Simulation summary

PbS (space group P63/mmc); DFT (PBEsol); shear modulus (Hill average) 26.75 GPa; Young's modulus (Hill average) 69.54 GPa; energy relative to the rocksalt structure 64.46 meV/atom; Poisson's ratio (Hill average) 0.300; longitudinal speed of sound in a polycrystal 3.502 km/s; transverse speed of sound in a polycrystal 1.873 km/s; vs measured: PbS (Fm-3m): shear modulus = 34.3 GPa (treated as isotropic solid), Poisson's ratio = 0.27 (polycrystal, PECS sintered), longitudinal speed of sound = 3.65 km/s (from the elastic moduli and density), transverse speed of sound = 1.9 km/s (300 K, ultrasonic pulse-echo); PbS (galena, Fm-3m): Young's modulus = 71.5 GPa
MgSiN2 (space group P3m1); DFT (PBE); shear modulus (Hill average) 82.14 GPa; Young's modulus (Hill average) 208.4 GPa; elastic constant C11 285.2 GPa; elastic constant C12 103.7 GPa; elastic constant C13 64.48 GPa; vs measured: MgSiN2 (Pna21): shear modulus = 113 GPa (powder), Young's modulus = 281 GPa (ceramic)
CdVAsO6 (space group P-1); PET-MAD-S 1.6 (machine-learned potential); shear modulus (Hill average) 45.46 GPa; Young's modulus (Hill average) 106.0 GPa; Poisson's ratio (Hill average) 0.165; longitudinal speed of sound in a polycrystal 4.692 km/s; transverse speed of sound in a polycrystal 2.971 km/s; elastic Debye temperature 425.3 K
wurtzite HgS (space group P63mc), started as wurtzite; DFT-LDA; shear modulus (Hill average) 16.82 GPa; Young's modulus (Hill average) 47.26 GPa; elastic constant C33 99.42 GPa; elastic constant C44 14.20 GPa; energy relative to the P63mc (form 1) structure -5.59 meV/atom; transverse speed of sound in a polycrystal 1.453 km/s; vs measured: HgS (cinnabar, P3121): transverse speed of sound = 1.27 km/s
PbSi5C6 (space group P31m); PET-OMat-S (machine-learned potential); shear modulus (Hill average) 153.1 GPa; Young's modulus (Hill average) 359.1 GPa; elastic constant C11 403.3 GPa; elastic constant C12 97.47 GPa; elastic constant C13 44.66 GPa; elastic constant C33 467.0 GPa
TiMo (space group Cmmm); SevenNet-l3i5 (machine-learned potential); shear modulus (Hill average) 29.12 GPa; Young's modulus (Hill average) 82.70 GPa; Poisson's ratio (Hill average) 0.420; longitudinal speed of sound in a polycrystal 5.341 km/s; transverse speed of sound in a polycrystal 1.981 km/s; elastic Debye temperature 265.2 K
IrPt3Ge2Si2 (space group Pm); PET-OMat-S (machine-learned potential); shear modulus (Hill average) 65.67 GPa; Young's modulus (Hill average) 174.3 GPa; Poisson's ratio (Hill average) 0.327; longitudinal speed of sound in a polycrystal 4.458 km/s; transverse speed of sound in a polycrystal 2.260 km/s; elastic Debye temperature 300.5 K
InGa2PAs2 (space group Imm2); PET-OMat-S (machine-learned potential); shear modulus (Hill average) 34.30 GPa; Young's modulus (Hill average) 86.53 GPa; Poisson's ratio (Hill average) 0.261; Vickers hardness (empirical estimate) 5.180 GPa; longitudinal speed of sound in a polycrystal 4.657 km/s; transverse speed of sound in a polycrystal 2.647 km/s
CrHfBa2O6 (space group P4/mmm); SevenNet-l3i5 (machine-learned potential); shear modulus (Hill average) 80.04 GPa; Young's modulus (Hill average) 204.6 GPa; elastic constant C11 254.9 GPa; elastic constant C12 112.3 GPa; elastic constant C13 101.7 GPa; elastic constant C33 241.5 GPa
Lu2GaAlO6 (space group Cm); SevenNet-0 (machine-learned potential); shear modulus (Hill average) 56.07 GPa; Young's modulus (Hill average) 145.6 GPa; Poisson's ratio (Hill average) 0.298; longitudinal speed of sound in a polycrystal 5.110 km/s; transverse speed of sound in a polycrystal 2.740 km/s; elastic Debye temperature 397.2 K
Ga4TeSe2S (space group P3m1); PET-MAD-S 1.6+D3(BJ) (machine-learned potential); shear modulus (Hill average) 21.08 GPa; Young's modulus (Hill average) 52.64 GPa; elastic constant C11 94.19 GPa; elastic constant C12 24.97 GPa; elastic constant C13 11.84 GPa; elastic constant C33 48.89 GPa
IrTi3Si4 (space group Pm); PET-OMat-S (machine-learned potential); shear modulus (Hill average) 68.73 GPa; Young's modulus (Hill average) 179.9 GPa; Poisson's ratio (Hill average) 0.309; longitudinal speed of sound in a polycrystal 6.229 km/s; transverse speed of sound in a polycrystal 3.277 km/s; elastic Debye temperature 447.0 K
InAsAlN3 (space group P21); PET-OMat-S+D3(BJ) (machine-learned potential); shear modulus (Hill average) 56.45 GPa; Young's modulus (Hill average) 147.5 GPa; Poisson's ratio (Hill average) 0.306; longitudinal speed of sound in a polycrystal 6.061 km/s; transverse speed of sound in a polycrystal 3.203 km/s; elastic Debye temperature 453.2 K
Hf2TiKO6 (space group C2/m); MACE-MPA-0 (machine-learned potential); shear modulus (Hill average) 34.23 GPa; Young's modulus (Hill average) 90.76 GPa; Poisson's ratio (Hill average) 0.326; longitudinal speed of sound in a polycrystal 4.755 km/s; transverse speed of sound in a polycrystal 2.418 km/s; elastic Debye temperature 324.9 K
layered CoLiO2; DFT (PBEsol); shear modulus (Hill average) 90.22 GPa; Young's modulus (Hill average) 227.4 GPa; elastic constant C11 367.1 GPa; elastic constant C12 112.2 GPa; elastic constant C13 73.16 GPa; vs measured: shear modulus = 80 GPa (pulse-echo ultrasound), Young's modulus = 198 GPa (pulse-echo ultrasound)
ordered Mg0.5Zn0.5Se (space group P3m1); PET-OMat-S (machine-learned potential); shear modulus (Hill average) 19.59 GPa; Young's modulus (Hill average) 51.84 GPa; elastic constant C11 76.23 GPa; elastic constant C12 37.78 GPa; elastic constant C13 30.68 GPa; elastic constant C33 89.00 GPa
ordered In0.4Ga0.6N (space group R3m); PET-MAD-S 1.6 (machine-learned potential); shear modulus (Hill average) 77.59 GPa; Young's modulus (Hill average) 200.9 GPa; elastic constant C11 285.0 GPa; elastic constant C12 103.9 GPa; elastic constant C13 85.44 GPa; elastic constant C33 351.1 GPa
Zn3CaO4 (space group Pm); MACE-MPA-0 (machine-learned potential); shear modulus (Hill average) 27.72 GPa; Young's modulus (Hill average) 76.52 GPa
Pb2TeSe (space group P4/mmm); rev-vdW-DF2; shear modulus (Hill average) 26.53 GPa; Young's modulus (Hill average) 66.56 GPa; elastic constant C11 79.72 GPa; elastic constant C12 49.10 GPa; elastic constant C13 6.62 GPa; elastic constant C33 122.1 GPa
In3P2Sb (space group P3m1); DFT-LDA; shear modulus (Hill average) 27.33 GPa; Young's modulus (Hill average) 71.11 GPa; elastic constant C11 100.1 GPa; elastic constant C12 41.88 GPa; elastic constant C13 34.97 GPa; elastic constant C33 112.3 GPa
Co3Ti3Ge2Si (space group P-6); SevenNet-l3i5 (machine-learned potential); shear modulus (Hill average) 56.59 GPa; Young's modulus (Hill average) 151.4 GPa; elastic constant C11 211.9 GPa; elastic constant C12 111.0 GPa; elastic constant C13 133.4 GPa; elastic constant C33 231.3 GPa
Ni2Co2Fe3 (space group Cm); EAM (force field); shear modulus (Hill average) 49.85 GPa; Young's modulus (Hill average) 135.2 GPa
zincblende GaAs; MS2; shear modulus (Hill average) 44.59 GPa; Young's modulus (Hill average) 111.5 GPa; elastic constant C11 115.7 GPa; elastic constant C12 53.54 GPa; elastic constant C44 56.82 GPa; vs measured: shear modulus = 46.6 GPa, Young's modulus = 116 GPa, C11 = 120 GPa (zincblende), C12 = 53.7 GPa (single crystal, 298 K), C44 = 59.4 GPa (zincblende, single crystal, pure)
Zn2BeSe3 (space group Immm); MACE-MPA-0 (machine-learned potential); shear modulus (Hill average) 42.39 GPa; Young's modulus (Hill average) 107.0 GPa